Computed values

Q: What does AM05 give for MgRuO$_{4}$ [P2/c, monoclinic]?
A: The V/N is 10.8 Å3/atom.

Task: estimate the PET-MAD-S 1.6 (machine-learned potential) result for TaRh$_{3}$ [R$\bar{3}$m, rhombohedral].
Answer: V/N 14.5 Å3/atom
Measurements on TaRh3 (Pm-3m) find a volume of 14.38 Å³/atom (diffraction).